Computed values

| Crystal | Symmetry | Case | experiment | Theory | Remark | Result |
|---|---|---|---|---|---|---|
| YPdSi | P6$_{3}$/mmc, No. 194 | - | - | PET-OMat-S (machine-learned potential) | without LO-TO splitting | highest-frequency Γ mode without LO–TO splitting 307 1/cm |
| ScNbO$_{4}$ (scandium orthoniobate) | C2/c, No. 15 | - | - | SCAN+rVV10 | - | total energy with respect to the P-4m2 structure -108.8 meV/atom |
| Na$_{3}$Mn$_{2}$BiO$_{6}$ | C2, No. 5 | +2.25% equibiaxial strain in (001) | - | PBEsol | - | largest atomic spin magnetic moment 3.479 μB; E$_{strain}$ 8.089 meV/atom; average in-plane stress (tensile positive) 4.858 GPa |
| Ni$_{7}$Pd$_{2}$ | P-62m, No. 189 | - | - | r2SCAN | - | formation energy per atom 0.13 eV/atom |
| TiCoCuAl | F-43m, No. 216 | - | - | r2SCAN | - | second-order elastic constant C$_{44}$ 106.1 GPa; Poisson's ratio from the Hill-averaged bulk and shear moduli 0.317; polycrystalline longitudinal sound velocity 6.477 km/s; polycrystalline transverse sound velocity 3.356 km/s; Debye temperature from elastic constants 479.4 K |
| HfZr$_{2}$S$_{5}$Te | P1, No. 1 | -2% equibiaxial strain in (001) | - | r2SCAN+D3(BJ) | - | V/N 23.7 Å^3/atom |
| Ag$_{5}$Zn$_{3}$ | P4/mmm, No. 123 | - | - | PET-MAD-S 1.6 (machine-learned potential) | - | bulk modulus B 84 GPa |
| MnCoGe | I4mm, No. 107 | - | MnCoGe (hexagonal Ni2In-type, P63/mmc): ordered moment = 2.4 μB (for Mn, NMR) | r2SCAN | doubtful: it relaxed to a cell whose proportions differ from the given one's by over 8% | second-order elastic constant C$_{12}$ 107.6 GPa; second-order elastic constant C$_{13}$ 89.02 GPa; second-order elastic constant C$_{33}$ 158.0 GPa; second-order elastic constant C$_{44}$ 74.85 GPa; largest atomic spin magnetic moment 3.680 μB; μ$_{orb}$ of the most magnetic element 0.013 μB |
| MnFe$_{4}$Pt$_{3}$ | Pm, No. 6 | +2% equibiaxial strain in (001) | - | HSE06 | - | net magnetic moment μ 0.00 Bohr magnetons per atom |
| F (elemental fluorine) | Cmce, No. 64 | - | F2 (solid): density = 1.9 g/cm³ | r2SCAN+D3(BJ) | - | D$_{calc}$ 2.458 g/cm^3 |
| FeGe$_{2}$F$_{6}$ | P-1, No. 2 | -3% equibiaxial strain in (001) | - | LDA+U | - | net magnetic moment μ 0.44 Bohr magnetons per atom |
| LaYAl$_{2}$ | Fm-3m, No. 225 | - | - | HSE06 | doubtful: it includes the strain energy of another functional's geometry | formation energy per atom -0.47 eV/atom |
| Nb$_{5}$Mn$_{4}$Ru | P4/mmm, No. 123 | +1% equibiaxial strain in (001) | - | r2SCAN | doubtful: the average over energy may be far from the value at the Fermi level itself, and can even change the other way | density of states N(E) averaged over approximately E$_{F}$ ± 0.2 eV 0.413 states/eV per atom |
| V$_{2}$Se$_{3}$ | P-31c, No. 163 | at the lattice parameters of Cr$_{2}$Se$_{3}$ | - | PBEsol | - | net magnetic moment μ 0.66 Bohr magnetons per atom |
| ordered Sn$_{1.5}$Si$_{1.5}$N$_{4}$ | Pm, No. 6 | - | - | HSE06 | - | minimum distance from Si to its nearest neighbors 1.712 Å; d$_{max}$ from Si to its first coordination shell 1.828 Å |
| Fe$_{8}$Au | Immm, No. 71 | FM spin arrangement | - | HSE03 | - | computed E$_{gap}$ 0.00 eV |
| C$_{10}$H$_{4}$Br$_{2}$N$_{4}$S$_{4}$ | P2$_{1}$/c, No. 14 | under an applied pressure of 2 GPa | C10H4Br2N4S4 (P21/c): a = 11.234, b = 6.05, c = 11.38 Å (single crystal, 296 K, single-crystal X-ray diffraction, on the paper's own axes) | r2SCAN+D3(BJ) | - | unit-cell edge length a 10.89 Å; cell length b 6.117 Å; unit-cell edge length c 10.29 Å; D$_{calc}$ 2.417 g/cm^3; average nearest-neighbor distance 1.346 Å; minimum distance from S to its nearest neighbors 1.552 Å |
| NbRu2Ni | P4/mmm | - | - | SevenNet-0 (machine-learned potential) | - | G$_{H}$ 30.63 GPa; Hill-averaged Young's modulus 87.99 GPa; second-order elastic constant C$_{11}$ 259.0 GPa; second-order elastic constant C$_{12}$ 202.3 GPa; second-order elastic constant C$_{13}$ 214.7 GPa; second-order elastic constant C$_{33}$ 305.3 GPa |
| In$_{2}$S (diindium sulfide) | C2/m, No. 12 | - | In2S (phase not stated): density = 5.87 g/cm³ | r2SCAN | - | unit-cell edge length a 13.28 Å; cell length b 3.886 Å; unit-cell edge length c 6.222 Å; D$_{calc}$ 5.550 g/cm^3; average nearest-neighbor distance 2.682 Å; conventional-cell β 102.7 ° |
| RhNiCu$_{2}$Al$_{4}$ | Imm2, No. 44 | - | - | r2SCAN | - | density of states N(E) averaged over approximately E$_{F}$ ± 0.4 eV 0.303 states/eV per atom; energy relative to the Amm2 ordering 5.603 meV/atom |
| Cu$_{2}$O (red copper oxide) | Fm-3m, No. 225 | - | - | r2SCAN+D4 | - | density of states N(E) averaged over approximately E$_{F}$ ± 0.2 eV 1.317 states/eV per atom; Fermi velocity averaged over the Fermi surface 1.089 10⁵ m/s |
| SnWS$_{4}$ | P-4m2, No. 115 | - | - | TPSS | - | density of states N(E) averaged over approximately E$_{F}$ ± 0.4 eV 0.347 states/eV per atom |
| ordered Hf$_{0.5}$Zr$_{0.5}$Cr$_{2}$ | P-3m1, No. 164 | - | - | HISS | - | V/N 14.5 Å^3/atom |
| Cd4Te3S | Pm-3m | - | - | PET-OMat-S (machine-learned potential) | - | formation energy per atom -0.28 eV/atom |